Calculated properties

Task: estimate the N12-SX result for trigonal SrMoF6 (strontium molybdenum fluoride) in P312, #149 (biaxially strained by -0.8% in the (11-20) plane).
Answer: net magnetization 0.25 μB/atom

Task: estimate the GAM result for trigonal LiFeF6 (lithium iron fluoride) in P312, #149.
Answer: net magnetization 0.38 μB/atom

Q: What does PBEsol give for tetragonal Fe4Ir intermetallic in I4/m, #87?
A: The net magnetization is 2.04 μB/atom.

Q: What does mBEEF give for rhombohedral Y3MoO6 (yttrium molybdenum oxide) in R-3, #148?
A: The net magnetization is 0.30 μB/atom.

Q: What does vdW-DF-C09 give for orthorhombic FeGa intermetallic in Cmcm, #63 (remark: not the ground state)?
A: The net magnetization is 0.97 μB/atom.

Q: What does LDA+SOC give for orthorhombic IrPdO4 (iridium palladium oxide) in Cmmm, #65 (biaxially strained by +0.75% in the (001) plane)?
A: The net magnetization is 0.00 μB/atom.

Task: estimate the optB88-vdW result for tetragonal dicobalt boride in I4/mcm, #140 (biaxially strained by +0.8% in the (001) plane).
Answer: net magnetization 0.60 μB/atom
In experiments on unstrained Co2B (I4/mcm), the saturation moment per atom is 0.5222 μB (single crystal, easy-axis spontaneous magnetization from Arrott-Belov plots).

Q: What does TASK give for rhombohedral In2Ga2TiN5 (indium gallium titanium nitride) in R3m, #160 (lattice parameters set to In2Ga2AlN5 values)?
A: The net magnetization is 0.09 μB/atom.